Simulation summary

GGA-PBEsol predicts that In incorporated on the Cd sublattice (site 4 of 5) in Cd$_{5}$ZnSTe$_{5}$ (P3m1) (substitution level 1/15) (remark: doubtful: the moment doesn't fit the electron count, so bands are partly filled on this k-mesh) has a theoretical largest energy gap near the Fermi level of 0.244 eV and a theoretical HOMO-LUMO energy gap ΔE$_{HL}$ of 0.000 eV.
r²SCAN gives a neutral missing I atom (next to 1 Ge) in Cs$_{2}$GeI$_{4}$ (I4/mmm) (35-atom host supercell) a theoretical largest energy gap near the Fermi level of 1.239 eV and a theoretical HOMO-LUMO energy gap ΔE$_{HL}$ of 0.000 eV.
DD-RSH-CAM gives the neutral Li interstitial in KMgH$_{9}$C$_{2}$O$_{10}$ (P$\bar{1}$) (46-atom host supercell) (remark: doubtful) a theoretical largest energy gap near the Fermi level of 5.418 eV.
HSE06+D3(BJ) predicts that Ga$_{8}$RhSe$_{7}$ (C2/m) (close dopant pair) has a theoretical largest energy gap near the Fermi level of 0.209 eV and a theoretical HOMO-LUMO energy gap ΔE$_{HL}$ of 0.000 eV.
HSE predicts that Se incorporated on the S sublattice (site 1 of 7) in Cd$_{4}$Zn$_{3}$S$_{7}$ (Imm2) (Se doping level: 14.3%) has a theoretical largest energy gap near the Fermi level of 2.123 eV and a theoretical HOMO-LUMO energy gap ΔE$_{HL}$ of 2.123 eV.
As measured, undoped CuInS2 (chalcopyrite, I-42d) has a band gap of 1.55 eV (direct). HSE gives As incorporated on the Cu sublattice in chalcopyrite copper indium sulfide (I$\bar{4}$2d) (substitution level 1/8) a theoretical largest energy gap near the Fermi level of 1.137 eV and a theoretical HOMO-LUMO energy gap ΔE$_{HL}$ of 1.137 eV.
SCAN+rVV10 predicts that Ca$_{2}$TiO$_{4}$ (Fddd) has a theoretical largest energy gap near the Fermi level of 4.154 eV and a theoretical HOMO-LUMO energy gap ΔE$_{HL}$ of 4.154 eV.
HSE gives ordered In$_{0.25}$Al$_{0.75}$As$_{0.5}$Sb$_{0.5}$ (Cmm2) a theoretical largest energy gap near the Fermi level of 1.174 eV and a theoretical HOMO-LUMO energy gap ΔE$_{HL}$ of 1.174 eV.
HSE gives ordered MoS$_{0.5}$Se$_{1.5}$ (Pmm2) a theoretical largest energy gap near the Fermi level of 1.236 eV and a theoretical HOMO-LUMO energy gap ΔE$_{HL}$ of 1.236 eV.
HSE gives Y substituting for Sr in Sr2AuBiO6 (C2/m) (1 in 10) a theoretical largest energy gap near the Fermi level of 2.414 eV and a theoretical HOMO-LUMO energy gap ΔE$_{HL}$ of 0.000 eV.
Experimentally, undoped Pb2MoO5 (C2/m) has a band gap of 4.25 eV (single crystal, optical absorption edge). HSE gives H incorporated on the O sublattice (site 3 of 4) in lanarkite-type dilead molybdate (substitution level 1/20) a theoretical largest energy gap near the Fermi level of 2.183 eV, a theoretical HOMO-LUMO energy gap ΔE$_{HL}$ of 2.183 eV and a total spin magnetic moment of the cell of 1 Bohr magnetons.
DD-RSH-CAM predicts that a neutral missing Se atom in BeCdSe$_{2}$ (P$\bar{4}$m2) (32-atom host supercell) has a theoretical largest energy gap near the Fermi level of 2.791 eV and a theoretical HOMO-LUMO energy gap ΔE$_{HL}$ of 2.791 eV.
r²SCAN gives a neutral missing Ga atom (site 1 of 2) in Mg$_{3}$Ga$_{2}$Si$_{3}$N$_{8}$ (P$\bar{4}$) (32-atom host supercell) a theoretical largest energy gap near the Fermi level of 1.675 eV and a theoretical HOMO-LUMO energy gap ΔE$_{HL}$ of 0.338 eV.
When MgO2 (Pa-3) is measured, the optical gap is 4.41 eV (nanostructure, UV-Vis absorption). GGA-PBEsol predicts that Ni incorporated on the Mg sublattice in magnesium peroxide (Pa$\bar{3}$) (substitution level 1/16) has a theoretical largest energy gap near the Fermi level of 1.723 eV and a theoretical HOMO-LUMO energy gap ΔE$_{HL}$ of 1.723 eV.
M08-SO gives alpha-lithium nitridovanadate a theoretical largest energy gap near the Fermi level of 6.089 eV and a theoretical HOMO-LUMO energy gap ΔE$_{HL}$ of 6.089 eV.
GGA-PBEsol gives Ru$_{8}$Al$_{15}$Sb (C2) a theoretical largest energy gap near the Fermi level of 0.331 eV and a theoretical HOMO-LUMO energy gap ΔE$_{HL}$ of 0.000 eV.
r²SCAN gives Na$_{4}$HF$_{3}$ (Pm$\bar{3}$m) a theoretical largest energy gap near the Fermi level of 6.024 eV and a theoretical HOMO-LUMO energy gap ΔE$_{HL}$ of 6.024 eV.
HSE gives a neutral missing O atom (site 2 of 2) in rubidium rhodizonate (C2/m) (28-atom host supercell) a theoretical largest energy gap near the Fermi level of 2.677 eV, a theoretical HOMO-LUMO energy gap ΔE$_{HL}$ of 1.399 eV, a total spin magnetic moment of the cell of 2 Bohr magnetons and a largest local magnetic moment (spin contribution) of 0.534 Bohr magnetons.
r2SCAN+rVV10 gives Cd incorporated on the Hg sublattice in mercury(II) cyanamide (P2$_{1}$/c) (substitution level 1/8) a theoretical largest energy gap near the Fermi level of 2.150 eV and a theoretical HOMO-LUMO energy gap ΔE$_{HL}$ of 2.150 eV.
When undoped InGaS3 (P61) is measured, the band gap is 2.73 eV (imaging spectroscopic ellipsometry). GGA-PBEsol gives Ru substituting for Ga in InGaS3 (P61) (1 in 6) a theoretical largest energy gap near the Fermi level of 0.454 eV and a theoretical HOMO-LUMO energy gap ΔE$_{HL}$ of 0.000 eV.
When undoped SnO2 (rutile, P42/mnm) is measured, the band gap is 3.5 eV. DD-RSH-CAM gives Pd substituting for Sn in rutile SnO2 (P42/mnm) (25% Pd) a theoretical largest energy gap near the Fermi level of 3.642 eV and a theoretical HOMO-LUMO energy gap ΔE$_{HL}$ of 3.642 eV.
Experimentally, undoped Cu2SiS3 (Cc) has a band gap of 2.56 eV (powder). HSE06+SOC predicts that Fe incorporated on the Si sublattice in Cu$_{2}$SiS$_{3}$ (Cmc2$_{1}$) (substitution level 1/6) has a theoretical largest energy gap near the Fermi level of 1.085 eV, a total spin magnetic moment of the cell of 3.999 Bohr magnetons, a largest local magnetic moment (spin contribution) of 3.657 Bohr magnetons and a largest single-atom μ$_{orb}$ (magnitude) of 0.057 Bohr magnetons.
HSE gives PtSe (P42/m) a theoretical largest energy gap near the Fermi level of 0.931 eV and a theoretical HOMO-LUMO energy gap ΔE$_{HL}$ of 0.931 eV.
r2SCANh gives Ti incorporated on the Sb sublattice in potassium metaantimonate (Fd$\bar{3}$m) (substitution level 1/8) a theoretical largest energy gap near the Fermi level of 2.466 eV, a total spin magnetic moment of the cell of 1 Bohr magnetons and a largest local magnetic moment (spin contribution) of 0.148 Bohr magnetons.